r2SCAN+rVV10 gives the BaEr2Se4(111) surface in Pnma an E_surf of 0.89 J/m².
As measured, La2NiO4 (Cmce) has an optical gap of 4.0 eV (for charge-transfer excitations, at an unstated temperature). HSE gives La2NiO4 in Cmce a calculated Eg of 3.61 eV.
r2SCAN+rVV10 gives AgBa8Ga2 in C2/m a degree of elongation of the equilibrium particle shape of 1.07, an ECS flatness of 1.03, a Wulff area ratio A_{hkl}/A_total for the dominant form of 13 %, a mean surface energy of the equilibrium morphology of 0.49 J/m², an energy of formation of a 5 nm nanocrystal of -0.062 eV per atom and a particle sphericity from the Wulff construction of 0.96.
HSE gives Hg2INaO2 in P6222 a calculated Eg of 2.56 eV.
r²SCAN predicts that Ga3Mg3Ni in P-62m has a volumetric mass density of 4.49 g/cm³, a decomposition energy ΔEd (compound minus competing phases) of 162 meV/atom, an energy of cohesion of 2.72 eV per atom and a total DOS at the Fermi energy of 0.43 per eV per atom.
r2SCAN+rVV10 gives CrPSe3 in C2/m a volumetric mass density of 4.82 g/cm³, a decomposition energy ΔEd (compound minus competing phases) of 22 meV/atom and an energy of cohesion of 3.53 eV per atom.
r²SCAN gives a N interstitial in ordered Hf0.2Zr0.8C in I4/mmm a change in total magnetic moment of the cell on adding one N atom of 0.00 μ_B.
r2SCAN+U predicts that Cu32Hg15CrO64 in I-4 (remark: the magnetic order is undecided) has a maximum local magnetic moment of 2.49 μ_B, a magnetisation μ0M of 0.04 T and an unsigned degree of spin polarisation at EF of 32 %.
RPA, on RPBE's structures gives the (111) surface of NiIrSi in F-43m (sites: 1) a ΔE_H* (RPA) of -0.45 eV.
r2SCAN+rVV10 gives Y4Ga2O in I4/mmm an E_form of -1.34 eV per atom.
r²SCAN predicts that Zr2NiP2 in P63/mmc has a net spin moment of 0.00 μB per atom.
DD-r2SCANH with spin-orbit coupling gives ordered Hg0.5Cd0.5S in I-42d a bandgap difference (lowest direct − fundamental, DD-r2SCANH) of 0.00 eV.
r2SCAN+rVV10 gives Cl2GeTe in Pnna a net spin moment of 0.00 μB per atom.
r2SCAN+rVV10 gives chalcopyrite As2BeSn in I-42d a calculated Eg of 0.94 eV.
RPBE gives the GePd4(010) surface in P-1 an E_surf of 1.02 J/m².
r2SCAN+rVV10 predicts that the AsSc3Te3(100) surface in P21/m has a work function of 5.20 eV.